First-principles data

Compound  Space group  Theory  Lattice constant a [Å]  b-axis lattice constant [Å]  Lattice constant c [Å]  observed
NbPS  Immm, No. 71  PBEsol  3.390  4.685  11.90  a = 3.438, b = 4.725, c = 11.88 Å (diffraction, on the paper's own axes)